Q: What does a fit to the RPA's screening (on r²SCAN's bands) give for rhombohedral Al4C3 (space group R-3m)?
A: The inverse range of the dielectric screening is 1.33 Å⁻¹.

Q: What does r2SCAN give for GaNi₆Cr (space group P4/mmm)?
A: The bulk elastic modulus is 201 GPa.

Task: estimate the r2SCAN result for Nd2O2Se (space group P-3m1).
Answer: mean atomic volume 19.6 Å³ per atom
Measurements on it find a volume of 19.12 Å³/atom (diffraction).

Q: What does HSE06 give for ZnTaO3 (space group P-1)?
A: The calculated energy gap is 2.64 eV.